Calculated properties

[MACE-MPA-0+D3(BJ) (machine-learned potential)] ZnGeN2 [R3m], +1% uniaxial strain along [0001]: volume = 11.9 Å³/atom; vs experiment: unstrained ZnGeN2 (Pna21): volume = 11.40 Å³/atom (diffraction)
[LDA (VWN)] monoclinic InS (indium(II) sulfide) [C2/m], ε_biax = +2% in the (010) plane: calculated band gap = 0.52 eV; vs experiment: unstrained InS (orthorhombic, Pnnm): band gap = 2.07 eV (4.2 K)
[LDA] diamond-cubic Ge [Fd-3m], at 1.5 GPa: volume = 21.9 Å³/atom; vs experiment: Ge (Fd-3m) at ambient pressure: volume = 22.64 Å³/atom (298 K, diffraction)
[GFN1-xTB (tight binding)] Cu1 Pt3 Se4, atomically thin sheet: density of states within about 0.2 eV of the Fermi level = 0.337 states/eV per atom
[PBEsol+U] γ-cuprous iodide: volume = 26.5 Å³/atom; vs experiment: volume = 29.08 Å³/atom (diffraction)
[MACE-MPA-0 (machine-learned potential)] tetragonal Ge1 Hf1 O8 Zr2 [P-4m2]: formation energy = -2.98 eV/atom
[PBEsol] hexagonal Br3 Cs1 V1 [P6_3/mmc], ε_biax = +1.5% in the (10-10) plane (remark: not the ground state): net magnetic moment = 0.60 μB/atom
[PBEsol] monoclinic Al2 Cu2 S1 Se3 [C2]: calculated smallest direct gap = 1.117 eV
[AM05] tetragonal N2 Ta1 Ti1 [P4/mmm], ε_biax = +1% in the (001) plane: volume = 10.1 Å³/atom
[PBEsol] WCrO6 [P4/mmm]: density = 5.383 g/cm³, mean distance to the nearest neighbour = 1.834 Å, lattice constant a = 3.726 Å, lattice constant c = 7.372 Å, mean distance from the Cr site to its 6 nearest neighbours = 1.837 Å
[CHGNet 0.3.0 (machine-learned potential)] cubic Ba1 Bi1 Na1 O6 Ti1 [F-43m]: volume = 13.8 Å³/atom
[LDA] orthorhombic O4 Ru1 Ta1 [Pmmm] (remark: doubtful: it includes the strain energy of another functional's geometry): formation energy = -2.22 eV/atom